First-principles data

With HSE06+D3, we obtain for CH$_3$N$_3$O$_2$S in P$\bar{1}$ (+2% uniaxial strain parallel to [001]) a volume per atom of 11.5 Å³ per atom. In the lab, unstrained CH3N3O2S (P-1) shows a volume of 11.45 Å³/atom (120 K, diffraction).